DFT (r2SCAN) run on cubic Laves phase NbCo₂ finished: volume = 13.0 Å³ per atom; vs experimental value: volume 12.95 Å³/atom (diffraction)